DFT results

V2CrMn in Fm-3m, (110) face, 8.1 Å thick by HISS -> DOS near EF (about ±0.2 eV) 0.565 states/eV per atom
HfSeH2 in R-3m, two-dimensional crystal, 1 ML by MACE-MPA-0+D3(BJ) (machine-learned potential) -> E_f -0.81 eV/atom
TaNiP in Pnma by PET-OMat-S (machine-learned potential) -> V/N 13.0 Å³/atom
SiGe in Pmmn, neutral Si-on-Ge antisite, 32-atom cell by r2SCAN0+SOC -> calculated largest energy gap near the Fermi level 1.447 eV, calculated ε(lowest unoccupied) − ε(highest occupied) 1.447 eV [measured: Si0.5Ge0.5 (alloy, amorphous): optical gap = 1.43 eV (film, hydrogenated a-Si,Ge:H, about 50 at.% Ge, magnetron sputtered, Tauc plot)]
TaIr2 in I41/amd, (101) face, 7.7 Å thick by hybrid DFT (HSE06) -> DOS near EF (about ±0.2 eV) 0.485 states/eV per atom
La6Al2O in Fm-3m, neutral lanthanum on the aluminum site, 36-atom supercell by HSE12 -> DOS near EF (about ±0.4 eV) 0.713 states/eV per atom
Ba3RhC3N3 in P63/m, (0001) surface, 11.5 Å film by optPBE-vdW -> work function Φ 2.36 eV
manganese hexafluorotitanate in Fm-3m, oxygen at the fluorine position, site fraction 1/24 by DFT (r2SCAN) -> ΔE_sub 2.01 eV
Ta10W8CoRu in I4/mmm by DFT (r2SCAN) -> V/N 16.5 Å³/atom
HfTi2B4 in Immm, Zr substituting for Ti, 1 in 10 by hybrid DFT (HSE06) -> DOS near EF (about ±0.4 eV) 0.242 states/eV per atom
Mg2Cd3Te5 in Cm, Hg substituting for Cd (site 1 of 2), 1 in 9 by DFT-PBEsol -> calculated largest energy gap near the Fermi level 1.166 eV, calculated ε(lowest unoccupied) − ε(highest occupied) 1.166 eV [measured: Cd0.6Mg0.4Te (alloy, F-43m): band gap = 2.35 eV (film, 5 K)]
C40 chromium disilicide in P6222, silver at the silicon position, site fraction 1/18 by DFT-PBEsol -> calculated largest energy gap near the Fermi level 0.227 eV, calculated ε(lowest unoccupied) − ε(highest occupied) 0.000 eV [measured: undoped CrSi2 (C40, P6222): band gap = 0.35 eV (single crystal)]
scandium tantalate in P2/m, two-dimensional crystal, number of layers: 3 by TASK -> electron affinity 3.64 eV
Sr2Pd3ZnSi4 in C222, nickel at the palladium position (4-fold site), site fraction 1/9 by DFT-PBEsol -> ΔE_sub 0.70 eV
K18Ba18Sb17Te in R3m by hybrid DFT (HSE06) -> calculated ε(lowest unoccupied) − ε(highest occupied) 0.000 eV
CoNi in C2/m, (001) face, 3.8 Å thick by DFT (r2SCAN) -> DOS near EF (about ±0.2 eV) 1.115 states/eV per atom, spin polarisation near the Fermi level -74.64 %, max. atomic spin moment ms 1.939 Bohr magnetons
ordered Ga0.8Al0.2As0.2Sb0.8 in Imm2, neutral aluminum on the antimony site (site 1 of 4), 30-atom supercell by DD-RSH-CAM (remark: doubtful) -> calculated largest energy gap near the Fermi level 0.551 eV, M_tot per cell 0.250 Bohr magnetons, max. atomic spin moment ms 0.042 Bohr magnetons
Nb4FeP in P4/mcc, tantalum at the niobium position, site fraction 1/16 by DFT-PBEsol -> DOS near EF (about ±0.4 eV) 0.968 states/eV per atom
Co6PdNi in P3m1 by DFT (r2SCAN) -> magnetic moment 1.50 μ_B/atom
BaZn2InSn, (100)-oriented slab, ≈9-Å-thick layer with the outermost In substituted by Ag, indices in the ordered crystal's lattice basis by DFT (r2SCAN) -> DOS near EF (about ±0.2 eV) 0.403 states/eV per atom
Ba4SrAu in P21/m, (110) face, 10.6 Å thick by DFT-PBEsol -> calculated band gap Eg 0.00 eV
Ag6ZnGa5 in C2/m, neutral gallium on the silver site (site 2 of 2), 36-atom supercell by SOGGA -> DOS near EF (about ±0.4 eV) 0.330 states/eV per atom
indium antimonide-IV in Cmcm, (110) face, 8.7 Å thick by DFT (LDA) (remark: doubtful: the cells may differ in a second way, such as a distortion that only some of them made, so their differences needn't come from the stated change) -> work function Φ 4.60 eV [measured: InSb (F-43m): work function = 4.75 eV (single crystal, (110) face, n-type)]
MoTe2 in P-6m2 by DFT (LDA) -> mh* (harmonic average over directions) 0.891 mₑ